At the MS2 level, cubic IrPd2Ti in No. 225 shows a density of states within about 0.2 eV of the Fermi level of 0.864 states/eV per atom and a mean Fermi velocity of 2.828 10⁵ m/s.
According to DFT-r2SCAN, Ag2SnSi in Pmn21 has an energy of formation of 0.29 eV/atom.
At the DFT-PBE level, tetragonal ClLuO4Y2 in No. 123 (P = 3 GPa) shows a volume of 15.9 Å³/atom.
According to DFT-PBE, orthorhombic O5SnW in No. 31 (+1.6% [001] uniaxial strain) has a longest distance from W to its first shell of neighbours of 2.111 Å and a mean transverse strain of -0.423 %.
According to PET-OMAD-S (machine-learned potential), a sheet of Si (elemental silicon) (remark: without LO-TO splitting) has a top optical phonon of 588 cm-1.
According to DFT-PBE, tetragonal BrCsI2Sn in No. 123 (biaxially strained by +0.8% in the (001) plane) (remark: doubtful) has an energy relative to the unstrained cell of 0.710 meV/atom.
At the SevenNet-0+D3(BJ) (machine-learned potential) level, trigonal SSe5Sn3 in No. 156 (biaxially strained by -2% in the (0001) plane) shows an energy relative to the unstrained cell of 6.483 meV/atom and a mean in-plane stress, positive in tension of -2.184 GPa.
At the DFT-PBEsol level, tetragonal O6RuSr2Zr in No. 87 (+1.5% [100] uniaxial strain) shows a density of states within about 0.2 eV of the Fermi level of 0.273 states/eV per atom, a spin polarisation near the Fermi level of -94.98 % and a largest spin moment on one atom of 1.395 μB.
At the DFT-r2SCAN level, monoclinic Cd8Se3Te5 in No. 6 (Pm chemical order, 46% hetero-pairs) shows a lattice constant a of 7.838 Å, a lattice constant b of 4.530 Å, a lattice constant c of 15.01 Å, a density of 5.615 g/cm³, a mean distance to the nearest neighbour of 2.726 Å and a β of the conventional cell of 100.1 °.
At the DFT-PBE level, rhombohedral Al2AsP in No. 160 (biaxially strained by +1.2% in the (0001) plane) shows a lattice constant a of 4.019 Å, a lattice constant c of 19.35 Å, a density of 2.942 g/cm³, a mean distance to the nearest neighbour of 2.420 Å, a shortest distance from As to its first shell of neighbours of 2.470 Å and a longest distance from As to its first shell of neighbours of 2.480 Å.
At the r²SCAN+D4 level, griceite (lithium fluoride) (-0.8% [001] uniaxial strain) shows an energy relative to the unstrained cell of 0.346 meV/atom and a uniaxial stress, positive in tension of -1.081 GPa.
Experimentally, LaHg2 (P6/mmm) has a volume of 25.83 Å³/atom (diffraction). At the r²SCAN+D4 level, LaHg2 in P6/mmm shows a volume of 26.3 Å³/atom.
At the PET-OMat-S (machine-learned potential) level, hexagonal CWZr2 in No. 194 shows a lowest optical phonon at the zone centre (negative if imaginary) of -32.25 cm⁻¹.
According to DFT (LDA), rhombohedral Ge3Sn in No. 160 has a density of states within about 0.2 eV of the Fermi level of 0.094 states/eV per atom.
At the LAK level, orthorhombic BiO6Pb2Ta in No. 25 (remark: doubtful) shows a hole mass (harmonic mean over directions) of 1.488 m_e.
At the r²SCAN+D3(BJ) level, trigonal HfSe6SnZr in No. 156 shows a volume of 25.7 Å³/atom.
According to DFT-PBE, rhombohedral Co3GeRuSi3 in No. 146 (+0.8% [11-20] uniaxial strain) has a lattice constant c of 8.006 Å, a density of 7.535 g/cm³, a mean distance to the nearest neighbour of 2.345 Å, a shortest distance from Ru to its first shell of neighbours of 2.417 Å, a longest distance from Ru to its first shell of neighbours of 2.868 Å and a mean transverse strain of -0.229 %.
According to r²SCAN+rVV10, rhombohedral MoN2Nb in No. 166 has a density of states within about 0.2 eV of the Fermi level of 0.627 states/eV per atom and a mean Fermi velocity of 5.701 10⁵ m/s.
According to DFT-PBEsol, NiAs-type vanadium(II) sulfide in No. 194 has a density of states within about 0.4 eV of the Fermi level of 0.735 states/eV per atom.
At the DFT-PBEsol level, RbCuTiN2 in P-4m2 (-3% uniaxial strain along [100]) shows a computed band gap of 0.82 eV.
At the PET-OMAD-S (machine-learned potential) level, rhombohedral N5NbZr4 in No. 166 (remark: without LO-TO splitting) shows a top optical phonon of 544 cm-1.
According to PET-OMat-S (machine-learned potential), cubic AgErNi4 in No. 216 (biaxially strained by -0.5% in the (001) plane) has a volume of 13.9 Å³/atom.
At the DFT (LDA) level, monoclinic Al4NbTi in No. 3 shows a density of states within about 0.4 eV of the Fermi level of 0.851 states/eV per atom.
At the SevenNet-0 (machine-learned potential) level, monoclinic Cu2NiPt in No. 12 shows a bulk modulus of 194 GPa.